Simulation summary

## MoTaSe2Te2 (P3m1)
LDA (VWN) results
density of states within about 0.2 eV of the Fermi energy: 0.533 states/eV per atom

## breithauptite (NiSb) (P63/mmc)
GGA-PBEsol results
density of states within about 0.2 eV of the Fermi energy: 0.506 states/eV per atom
average electron speed at the Fermi level: 6.122 10⁵ m/s

## Hf2Nb2C3N (R3m), on the lattice of Hf2Zr2C3N
GGA-PBEsol results
density of states within about 0.2 eV of the Fermi energy: 0.383 states/eV per atom

## MoNbN (P3m1), lattice parameters set to TaNbN values
r²SCAN results
density of states within about 0.2 eV of the Fermi energy: 0.649 states/eV per atom
average electron speed at the Fermi level: 5.465 10⁵ m/s

## TaTi2C3 (Immm), under +4.5% shear between [001] and [100]
GGA-PBE results
density of states within about 0.2 eV of the Fermi energy: 0.275 states/eV per atom
E_strain: 15.22 meV/atom
shearing stress: 10.35 GPa

## ZrNbSi2 (Pmmm), at 7.5 GPa
WC results
density of states within about 0.2 eV of the Fermi energy: 0.545 states/eV per atom

## TaMoN2 (P-3m1)
GGA-PBE results
density of states within about 0.2 eV of the Fermi energy: 0.406 states/eV per atom

## InGaBSb3 (P3m1)
DFT-LDA results
density of states within about 0.2 eV of the Fermi energy: 0.123 states/eV per atom

## RuAl5 (Amm2)
r²SCAN results
density of states within about 0.2 eV of the Fermi energy: 0.357 states/eV per atom

## Co3Pb2S2 (R-3m)
AM05 results
density of states within about 0.2 eV of the Fermi energy: 0.709 states/eV per atom
spin polarisation of the electronic states near the Fermi level: 29.58 %
largest on-site spin moment: 0.263 Bohr magnetons

## B2 NiMn
r²SCAN results
density of states within about 0.2 eV of the Fermi energy: 0.572 states/eV per atom
average electron speed at the Fermi level: 4.007 10⁵ m/s
spin polarisation of the electronic states near the Fermi level: -44.57 %
largest on-site spin moment: 3.665 Bohr magnetons

## Ni2Ge (P63/mmc), under an applied pressure of 3 GPa
TPSS results
density of states within about 0.2 eV of the Fermi energy: 0.596 states/eV per atom

## Al4Te3 (R-3m)
DFT-LDA results
density of states within about 0.2 eV of the Fermi energy: 0.371 states/eV per atom

## TiNbAl4 (Amm2)
DFT-LDA results
density of states within about 0.2 eV of the Fermi energy: 0.647 states/eV per atom

## W3SnC (Pm-3m), on the lattice of Mn3SnC
GGA-PBEsol results
density of states within about 0.2 eV of the Fermi energy: 0.427 states/eV per atom

## Hf4ZrCN4 (R3m), uniaxial strain ∥ [1-100]: +1.2%
GGA-PBE results
density of states within about 0.2 eV of the Fermi energy: 0.309 states/eV per atom
E_strain: 1.817 meV/atom
uniaxial stress (tension positive): 4.175 GPa

## RuPdSi4 (R-3m)
SCAN results
density of states within about 0.2 eV of the Fermi energy: 0.335 states/eV per atom

## L12 Pd3Fe
optB88-vdW results
density of states within about 0.2 eV of the Fermi energy: 0.875 states/eV per atom
spin polarisation of the electronic states near the Fermi level: -52.90 %
largest on-site spin moment: 3.351 Bohr magnetons
expt.: ordered moment = 2.73 μB (ordered AuCu3 type, for Fe)

## TiRhPdSn (F-43m), at 15 GPa
LAK results
density of states within about 0.2 eV of the Fermi energy: 0.725 states/eV per atom
average electron speed at the Fermi level: 2.911 10⁵ m/s

## VNb2GeSi5 (I4mm), under an applied pressure of 9 GPa
WC results
density of states within about 0.2 eV of the Fermi energy: 0.335 states/eV per atom

## Pd4GePb (P-6m2)
r²SCAN results
density of states within about 0.2 eV of the Fermi energy: 0.467 states/eV per atom

## Ta6PtAl (Pm-3), on the lattice of Mo6PtAl
GGA-PBE results
remark: doubtful
density of states within about 0.2 eV of the Fermi energy: 1.167 states/eV per atom

## MoAsBr (P-6m2)
rev-vdW-DF2 results
density of states within about 0.2 eV of the Fermi energy: 0.993 states/eV per atom

## NbTa3 (Cmmm)
LDA+SOC results
density of states within about 0.2 eV of the Fermi energy: 1.518 states/eV per atom
average electron speed at the Fermi level: 4.244 10⁵ m/s

## Ti5Te2Se2 (C2/m), -3.6% biaxial strain in the (100) plane, other dimensions held
GGA-PBEsol results
density of states within about 0.2 eV of the Fermi energy: 0.654 states/eV per atom
E_strain: 31.05 meV/atom
⟨σ∥⟩ (tension positive): -8.191 GPa

## HfZrN2 (P4/mmm), uniaxial strain ∥ [110]: -0.5%
DFT-LDA results
density of states within about 0.2 eV of the Fermi energy: 0.317 states/eV per atom
average electron speed at the Fermi level: 9.896 10⁵ m/s

## MoReSe4, isolated sheet, ε_biax = +0.75% in plane
r²SCAN results
density of states within about 0.2 eV of the Fermi energy: 0.431 states/eV per atom

## MgCdTe2 (P4/mmm), uniaxial strain ∥ [001]: -1.5%
r²SCAN results
density of states within about 0.2 eV of the Fermi energy: 0.160 states/eV per atom
average electron speed at the Fermi level: 4.150 10⁵ m/s
E_strain: 1.495 meV/atom
uniaxial stress (tension positive): -1.234 GPa

## WN (P63mc)
GGA-PBE results
density of states within about 0.2 eV of the Fermi energy: 0.700 states/eV per atom
average electron speed at the Fermi level: 3.859 10⁵ m/s

## Ti2CoCu (P4/mmm), under +6.75% shear between [100] and [001]
BLYP results
density of states within about 0.2 eV of the Fermi energy: 1.280 states/eV per atom

## Ru6CN2 (P312), lattice parameters set to Ta6CN2 values
DFT-LDA results
density of states within about 0.2 eV of the Fermi energy: 1.281 states/eV per atom

## Co3Ni3Cd2N2 (Pmmm), +3% uniaxial strain along [100]
r²SCAN results
density of states within about 0.2 eV of the Fermi energy: 0.478 states/eV per atom
spin polarisation of the electronic states near the Fermi level: -55.43 %
largest on-site spin moment: 1.396 Bohr magnetons